Within r2SCAN, monoclinic SrY3HfN5 (P2_1/m, No. 11) is found to have a volume per atom of 14.6 Å^3/atom.
Within r2SCAN+U, rhombohedral Ni3Fe6TeO15 (R3c, No. 161) is found to have a volume per atom of 10.3 Å^3/atom.
Within r2SCAN, triclinic AuAlWO6 (P-1, No. 2) is found to have a volume per atom of 11.9 Å^3/atom.
tetragonal VNi6Si (P4/mmm, No. 123) was studied in r2SCAN, where its volume per atom equals 10.6 Å^3/atom.
Within r2SCAN+U+rVV10, triclinic Mn2Sn2O5 (P-1, No. 2) is found to have a volume per atom of 13.7 Å^3/atom.
LiTa2H6 (R-3m) was studied in r2SCAN, where its volume per atom equals 7.6 Å^3/atom.
Within r2SCAN+U, Fe2NF3 (P21/c) is found to have a volume per atom of 12.6 Å^3/atom.
Ca2SnPF3 (P-3m1) was studied in r2SCAN, where its volume per atom equals 18.1 Å^3/atom.
Within r2SCAN+rVV10, monoclinic GaSnSbSe5 (C2/m, No. 12) is found to have a volume per atom of 28.5 Å^3/atom.
hexagonal CuZn2O3 (P6_3/mmc, No. 194) was studied in r2SCAN, where its volume per atom equals 11.1 Å^3/atom.
Within r2SCAN, trigonal TaFeAl2 (P-3m1, No. 164) is found to have a volume per atom of 15.3 Å^3/atom.
Within r2SCAN+rVV10, Ga4SnSb2Se (I-42m) is found to have a volume per atom of 27.5 Å^3/atom.
Within r2SCAN, Zn17Sc22O24 (P-3) (no spin) is found to have a volume per atom of 13.6 Å^3/atom.
Mg9CoPd2Au6 (P-31m) was studied in r2SCAN, where its volume per atom equals 16.8 Å^3/atom.
Experimentally, CoPt3 (Pm-3m) has a volume of 14.06 Å³/atom (diffraction). L12-ordered CoPt3 was studied in r2SCAN, where its volume per atom equals 14.5 Å^3/atom.
orthorhombic CaNbV2N5 (Cmcm, No. 63) was studied in r2SCAN, where its volume per atom equals 10.6 Å^3/atom.